Q: What does HSE06 give for calciborite (calcium metaborate)?
A: The volume per atom is 10.4 Å^3/atom.
Measurements on it find a volume of 10.35 Å³/atom (diffraction).

Q: What does HSEsol give for Cs2Si2Se5 (I-42m)?
A: The calculated minimum vertical gap between the valence and conduction bands is 3.14 eV, the mass density is 3.81 g cm⁻³ and the energy relative to competing phases is 22 meV/atom.

Task: estimate the a learned potential, on a structure that the potential relaxed and DFT didn't result for CsCuH2 (I4/mcm).
Answer: MLIP-relaxed volume (no DFT relaxation) 20.94 Å^3/atom, formation energy from a machine-learning potential on its own relaxed structure without DFT relaxation -0.067 eV per atom and ML-potential decomposition energy (negative if stable, structure relaxed by the potential and not by DFT) 72 meV/atom

Task: estimate the r2SCAN result for CsIrSe2 (R-3m).
Answer: E_f -0.72 eV per atom

Q: What does r²SCAN+rVV10 give for CsSrBi (Pnma)?
A: The bulk modulus B0 is 20 GPa.

Task: estimate the HSEsol result for Al2BAs3 (Cmc21).
Answer: volume per atom 19.1 Å^3/atom

Task: estimate the r2SCAN result for NiAuSnBi (P21/m) (no spin).
Answer: calculated band gap Eg 0.00 eV

Q: What does PBE give for Ba2OI2 (Ibam)?
A: The magnetic moment is 0.00 μB per atom.

Q: What does r2SCAN give for Co2Ga2Se2S3 (C2)?
A: The E_f is -0.61 eV per atom.

Task: estimate the r2SCAN result for Na2CoP2O7 (C2/c).
Answer: volume per atom 11.4 Å^3/atom

Task: estimate the r2SCAN result for K5Na7O6 (P1).
Answer: E_f -1.23 eV per atom

Task: estimate the r²SCAN+rVV10 result for NaCaNi4As4 (P4/mmm).
Answer: mass density 6.20 g cm⁻³, energy relative to competing phases 3 meV/atom, E_coh per atom 4.08 eV per atom and electronic DOS g(EF) 0.52 per eV per atom